Calculated properties

At the LDA+U level, PbOS [P4/nmm, no. 129] shows an electronic DOS in a window of about ±0.2 eV centered on the Fermi energy of 0.690 states/eV per atom. At the PBE level, cubic BaTiO3 [Pm-3m] (+2.4% biaxial strain in the (001) plane) shows a volume per atom of 13.5 Å³ per atom. In the lab, unstrained BaTiO3 (Pm-3m) shows a volume of 12.89 Å³/atom (diffraction). According to GW (G0W0 from PBE), half-Heusler HfPtGe has a theoretical minimum direct band gap of 1.433 eV. According to PBE, CaMgTa2N4 [I-4m2] (-2.25% biaxial strain in the (001) plane, other dimensions held) has an average nearest-neighbor distance ⟨d$_{NN}$⟩ of 2.172 angstrom, a smallest first-neighbour distance of magnesium of 2.172 angstrom and a first-shell Mg bond distance (max.) of 2.301 angstrom. According to Stillinger-Weber (force field), Zn2STe [P-4m2] (-1% biaxial strain in the (001) plane) has a volume per atom of 24.1 Å³ per atom. At the PBEsol level, a two-dimensional structure of CrPS$_{4}$ (chromium thiophosphate) shows a maximum spin magnetic moment on a single atom of 2.607 μB. According to PET-OMat-S (machine-learned potential), MnPdCo$_{2}$Ni$_{4}$ [Pmm2, no. 25] has a formation energy per atom of 0.00 eV per atom. According to PBEsol, PbTiO$_{3}$ (PTO) [R3m, no. 160] (+1% uniaxial strain along [0001]) has a theoretical minimum direct band gap of 2.291 eV.